Crystal & Symmetry & Case & Functional & Remark & Result & lab value \\
\hline
rhombohedral titanium tantalum carbide (TiTaC) & R3m & Sc$_{Ta}$ (site 1 of 2), 1 of 8 replaced & r2SCAN & - & density of states N(E) averaged over approximately E$_F$ ± 0.4 eV 0.577 states/eV per atom & - \\
tetragonal intermetallic Ti$_4$NbAl$_{11}$ & P4mm & V$_{Ti}^{×}$ (site 4 of 4), 64 atoms/cell & optB88-vdW & - & density of states N(E) averaged over approximately E$_F$ ± 0.4 eV 0.422 states/eV per atom & - \\
tetragonal intermetallic ZrIrIn$_5$ & P4/mmm & V$_{In}^{×}$ (12-fold site), 28 atoms/cell & r²SCAN+SOC & - & density of states N(E) averaged over approximately E$_F$ ± 0.4 eV 0.374 states/eV per atom & - \\
rhombohedral Sn$_2$AsTe & R$\bar{3}$m & - & PBEsol & - & density of states N(E) averaged over approximately E$_F$ ± 0.4 eV 0.456 states/eV per atom & - \\
orthorhombic intermetallic NbIr & Pmma & Au$_{Nb}$ (site 2 of 2), 1 of 12 replaced & AM05 & - & density of states N(E) averaged over approximately E$_F$ ± 0.4 eV 0.774 states/eV per atom & - \\
orthorhombic intermetallic Ni$_4$Cu$_3$Al & Pmm2 & - & HSEsol & - & density of states N(E) averaged over approximately E$_F$ ± 0.4 eV 0.467 states/eV per atom & - \\
orthorhombic calcium copper oxide (CaCu$_2$O$_3$) & Pmmn & Ag$_{Cu}$, 1 of 16 replaced & HSE06 & doubtful: the cells may differ in a second way, such as a distortion that only some of them made, so their differences needn't come from the stated change & density of states N(E) averaged over approximately E$_F$ ± 0.4 eV 0.100 states/eV per atom & - \\
orthorhombic intermetallic Ag$_4$Al$_3$ & Immm & V$_{Ag}^{×}$ (next to 7 Ag and 5 Al), 35 atoms/cell & HISS & - & density of states N(E) averaged over approximately E$_F$ ± 0.4 eV 0.235 states/eV per atom & - \\
ScCu3Ga2 & P63/mmc & - & r2SCAN & - & density of states N(E) averaged over approximately E$_F$ ± 0.4 eV 0.335 states/eV per atom & - \\
tetragonal intermetallic LiTiPtGa & P4/nmm & - & LDA & - & density of states N(E) averaged over approximately E$_F$ ± 0.4 eV 0.453 states/eV per atom & - \\
AlFe26 & Fm-3m & - & LDA & - & density of states N(E) averaged over approximately E$_F$ ± 0.4 eV 1.707 states/eV per atom; spin polarization near E$_F$ -14.69 %; highest spin moment of any atom 2.358 μ_B & - \\
NbRh3Co3Al & Amm2 & - & SOGGA11 & - & density of states N(E) averaged over approximately E$_F$ ± 0.4 eV 1.200 states/eV per atom & - \\
AuCu3-type UAl$_3$ & - & - & HSE06 & - & density of states N(E) averaged over approximately E$_F$ ± 0.4 eV 0.348 states/eV per atom; highest spin moment of any atom 2.367 μ_B & - \\
rhombohedral platinum gold antimonide (Pt$_3$AuSb$_8$) & R$\bar{3}$ & Sn$_{Sb}$ (next to 1 Au, 2 Pt and 1 Sb), 1 of 16 replaced & r2SCAN & - & density of states N(E) averaged over approximately E$_F$ ± 0.4 eV 0.239 states/eV per atom & - \\
MnP-type PtSi & - & Cu$_{Pt}$, 12.5% Cu doping & LDA & - & density of states N(E) averaged over approximately E$_F$ ± 0.4 eV 0.269 states/eV per atom & - \\
cubic titanium iridium boride (Ti$_2$Ir$_6$B) & Fm$\bar{3}$m & V$_{B}^{×}$, 36 atoms/cell & OFR2 & - & density of states N(E) averaged over approximately E$_F$ ± 0.4 eV 0.358 states/eV per atom & - \\
orthorhombic iron silver sulfide (Fe$_2$AgS$_3$) & Cmce & Cd$_{Ag}$, 1 of 4 replaced & r2SCAN & - & density of states N(E) averaged over approximately E$_F$ ± 0.4 eV 0.693 states/eV per atom & - \\
orthorhombic intermetallic InBi & Cmce & V$_{In}^{×}$, 32 atoms/cell & r2SCAN & - & density of states N(E) averaged over approximately E$_F$ ± 0.4 eV 0.517 states/eV per atom & - \\
tetragonal Cu$_2$PdGeSe$_4$ & I$\bar{4}$2m & P$_{Se}$, 1 of 16 replaced & WC & - & density of states N(E) averaged over approximately E$_F$ ± 0.4 eV 0.546 states/eV per atom & - \\
trigonal intermetallic Ca$_3$YAl$_8$ & P3m1 & B$_{i}^{×}$, 36 atoms/cell & r2SCAN & - & density of states N(E) averaged over approximately E$_F$ ± 0.4 eV 0.439 states/eV per atom & - \\
tetragonal lanthanum gold germanide (LaAu$_2$Ge$_2$) & I4/mmm & Zn$_{Au}$, 1 of 10 replaced & HSE06 & - & density of states N(E) averaged over approximately E$_F$ ± 0.4 eV 0.205 states/eV per atom & - \\
Rh2Cu & P-3m1 & Zn substituting for Cu, 1 in 9 & r2SCAN & - & density of states N(E) averaged over approximately E$_F$ ± 0.4 eV 1.141 states/eV per atom & - \\
Ba2CaReO6 & I4/m & V substituting for Re, 1 in 4 & HSE06 & - & density of states N(E) averaged over approximately E$_F$ ± 0.4 eV 0.294 states/eV per atom & - \\
tetragonal intermetallic Sr$_2$Pt$_4$Zn$_3$Al & P$\bar{4}$m2 & - & LDA & - & density of states N(E) averaged over approximately E$_F$ ± 0.4 eV 0.331 states/eV per atom & - \\
tetragonal intermetallic BaYIn$_2$ & P4/mmm & Ca$_{Ba}$, 1 of 8 replaced & HISS & - & density of states N(E) averaged over approximately E$_F$ ± 0.4 eV 0.510 states/eV per atom & - \\
tetragonal iron aluminum silicide (FeAlSi) & I4mm & V$_{Si}^{×}$, 27 atoms/cell & OFR2 & - & density of states N(E) averaged over approximately E$_F$ ± 0.4 eV 0.247 states/eV per atom; spin polarization near E$_F$ 61.11 %; net magnetic moment of the simulation cell (spin only) 5 μ_B; highest spin moment of any atom 0.817 μ_B & - \\
tetragonal barium gallium aluminum silicide (Ba$_2$GaAl$_4$Si$_3$) & P$\bar{4}$m2 & - & vdW-DF3-opt2 & - & density of states N(E) averaged over approximately E$_F$ ± 0.4 eV 0.373 states/eV per atom & - \\
half-Heusler MnAuSb & - & - & PBEsol & - & density of states N(E) averaged over approximately E$_F$ ± 0.4 eV 0.612 states/eV per atom; spin polarization near E$_F$ -55.82 %; highest spin moment of any atom 4.086 μ_B; MAE per atom (> 0 for easy axis) 0.000 meV/atom; magnetocrystalline anisotropy constant K (K > 0 for an easy axis) 0.000 MJ/m³; m$_L$ (most magnetic element) 0.020 μ_B & ordered moment 4.2 μB (for Mn) \\
cubic intermetallic CaLaCo$_4$ & F$\bar{4}$3m & V$_{La}^{×}$, 24 atoms/cell & r²SCAN+rVV10 & - & density of states N(E) averaged over approximately E$_F$ ± 0.4 eV 0.790 states/eV per atom; spin polarization near E$_F$ -61.62 %; net magnetic moment of the simulation cell (spin only) 21.16 μ_B; highest spin moment of any atom 1.804 μ_B & - \\
tetragonal Zr$_8$Ga$_2$BC & P422 & - & OFR2 & - & density of states N(E) averaged over approximately E$_F$ ± 0.4 eV 1.002 states/eV per atom & - \\
Ca2TiPt3Si4 & P-4m2 & - & PBEsol & - & density of states N(E) averaged over approximately E$_F$ ± 0.4 eV 0.475 states/eV per atom & - \\
Mg3La3AuIn2 & P31m & Al substituting for In, 1 in 12 & HSE06 & - & density of states N(E) averaged over approximately E$_F$ ± 0.4 eV 0.689 states/eV per atom & - \\